DFT results

* tetragonal ordered Sr0.8Ba0.2O (I4/m): rigid-ion Morse (force field) atomic volume 17.8 Å³ per atom
* hexagonal AlCoSc3 (P6_3/mmc): r²SCAN atomic volume 20.0 Å³ per atom
* tetragonal Ru5MoSi4 (P4/mmm): PBEsol atomic volume 12.7 Å³ per atom
* tetragonal CuIrTi6 (I4/mmm): r²SCAN atomic volume 15.8 Å³ per atom
* tetragonal Mg2CaBN3 (I4/mmm): PBEsol atomic volume 12.0 Å³ per atom
* monoclinic FeRuSr2O6 (C2/m), +0.5% [100] uniaxial strain: r²SCAN atomic volume 12.1 Å³ per atom
* monoclinic C6H18BGaO (P2_1/c): PET-OMAD-S+D3(BJ) (machine-learned potential) atomic volume 8.1 Å³ per atom [measured: volume 9.26 Å³/atom (190 K, diffraction)]
* triclinic C16H15 (P-1), external pressure of 1 GPa: r2SCAN+D3(BJ) atomic volume 8.1 Å³ per atom
* rhombohedral Cd2Pb3Te5 (R-3m): PBEsol atomic volume 30.7 Å³ per atom
* HgSe (P42/mnm): Stillinger-Weber (force field) atomic volume 30.3 Å³ per atom [measured: HgSe (F-43m): volume 27.98 Å³/atom (diffraction)]
* monoclinic SnAgGe2Te4 (P2/m), +0.75% [010] uniaxial strain: r²SCAN atomic volume 27.3 Å³ per atom
* BaZn2Bi2 (I4/mmm), +0.5% uniaxial strain along [110]: MACE-MPA-0 (machine-learned potential) atomic volume 29.1 Å³ per atom
* monoclinic ordered K2Na0.5Li0.5BP2 (Cm): r²SCAN atomic volume 25.8 Å³ per atom
* fcc Ar: HSE06+D3 (remark: doubtful: two programs disagree under rVV10) atomic volume 43.3 Å³ per atom
* rhombohedral AlSrB2O6 (R-3): MACE-MPA-0 (machine-learned potential) atomic volume 11.5 Å³ per atom
* orthorhombic GaAlS2Se (Cmc2_1): rev-vdW-DF2 atomic volume 20.8 Å³ per atom
* Fe5Pt3 (I-4m2), at 6 GPa: PBEsol atomic volume 12.6 Å³ per atom
* Hf2AuAl (I4/mmm): vdW-DF3-opt1 atomic volume 18.4 Å³ per atom
* tetragonal RuCu8 (I4/mmm): GFN1-xTB (tight binding) atomic volume 14.0 Å³ per atom
* MgPt4PdSb (P4/mmm), -0.75% biaxial strain in the (001) plane: MACE-MPA-0 (machine-learned potential) atomic volume 17.1 Å³ per atom
* orthorhombic InAuNi (Imma), +1.6% [010] uniaxial strain: r²SCAN atomic volume 18.4 Å³ per atom
* monoclinic Pb6S3SeTe2 (Cm): PBEsol atomic volume 34.8 Å³ per atom
* pyrite-type SiN2: SCAN+rVV10 atomic volume 7.3 Å³ per atom
* cubic GaFeMnV (F-43m), +3.6% [111] uniaxial strain: rVV10 atomic volume 12.3 Å³ per atom
* orthorhombic Mo2Ti2CN (Imm2): optB88-vdW atomic volume 12.8 Å³ per atom
* rhombohedral Sb2Te3 (R-3c): PBEsol atomic volume 34.9 Å³ per atom [measured: Sb2Te3 (R-3m): volume 31.97 Å³/atom (302 K, diffraction)]
* trigonal ordered Ta0.5Nb0.5S2 (P-3m1), (0001) in-plane biaxial strain of -1%: HSE06+D3(BJ) atomic volume 17.6 Å³ per atom
* tetragonal ordered Cd0.25Hg0.5Zn0.25Te (I-4), (001) in-plane biaxial strain of +1.6%: HSE06 atomic volume 34.0 Å³ per atom
* tetragonal Zn2Ir2TiScMg2 (P-4m2): r²SCAN atomic volume 15.8 Å³ per atom
* orthorhombic HgO: PBEsol+D3(BJ) (remark: doubtful: it relaxed to a cell whose proportions differ from the given one's by over 8%) atomic volume 14.3 Å³ per atom [measured: volume 16.07 Å³/atom (diffraction)]
* tetragonal ordered Si0.5Ge0.5 (I-4m2): SCAN atomic volume 16.6 Å³ per atom
* CuCoSnSe4 (Imma), +1% biaxial strain in the (001) plane: r²SCAN atomic volume 21.1 Å³ per atom